| compound | symmetry | theory | result | experimental value |
|---|---|---|---|---|
| Ge₂N₂O | No. 36 | HSE06 | calculated smallest direct band-gap energy Eg,dir 4.64 eV | - |
| ordered Ga₀.₅Al₁.₅O₃ | No. 146 | HSE06 | calculated smallest direct band-gap energy Eg,dir 6.96 eV; density ρ 4.68 g/cm³; energy relative to competing phases 13 meV per atom | Ga0.5Al1.5O3 (alloy, R-3c): band gap = 7.88 eV (film, XPS energy-loss onset) |
| arsenic trihydroxide | No. 148 | HSE06 | calculated smallest direct band-gap energy Eg,dir 5.51 eV | - |
| AlC₂O₃ | No. 12 | HSE06 | calculated smallest direct band-gap energy Eg,dir 4.34 eV | - |
| AsGeK | No. 160 | HSE06 | calculated smallest direct band-gap energy Eg,dir 1.08 eV | - |
| CuKSe₃Zr | No. 63 | HSE06 | calculated smallest direct band-gap energy Eg,dir 1.00 eV | band gap = 0.9 eV (powder, diffuse reflectance) |
| IInTe | No. 14 | HSE06+D3 | calculated smallest direct band-gap energy Eg,dir 2.37 eV; density ρ 5.60 g/cm³; energy relative to competing phases -24 meV per atom | density = 5.07 g/cm³ (monoclinic, experimental density, not X-ray) |
| BBiMgO₄ | No. 62 | HSE06 | calculated smallest direct band-gap energy Eg,dir 4.07 eV; bandgap calculated with spin–orbit coupling (SOC) 3.54 eV | - |
| O₆PbSiTe | No. 149 | HSE06 | calculated smallest direct band-gap energy Eg,dir 4.05 eV | - |
| BaBr₅FO₂U | No. 1 | HSE06 | calculated smallest direct band-gap energy Eg,dir 2.93 eV | - |
| FK₂NbO₃ | No. 107 | HSE06 | calculated smallest direct band-gap energy Eg,dir 3.99 eV | - |
| filled β-cristobalite-type CsN₂Ta | - | HSE06 | calculated smallest direct band-gap energy Eg,dir 3.15 eV | band gap = 2.2 eV (powder, diffuse reflectance) |
| CsF₇Ga₂ | No. 123 | HSE06 | calculated smallest direct band-gap energy Eg,dir 7.65 eV | - |
| HK₃Te | No. 221 | HSE06 | calculated smallest direct band-gap energy Eg,dir 4.11 eV | - |
| F₈Hg₂LiTa | No. 15 | HSE06 | calculated smallest direct band-gap energy Eg,dir 4.95 eV; bandgap calculated with spin–orbit coupling (SOC) 4.97 eV; density ρ 5.70 g/cm³; energy relative to competing phases 29 meV per atom | - |
| AlCuP₄Sn₂ | No. 121 | HSE06 | calculated smallest direct band-gap energy Eg,dir 1.28 eV; density ρ 4.25 g/cm³ | - |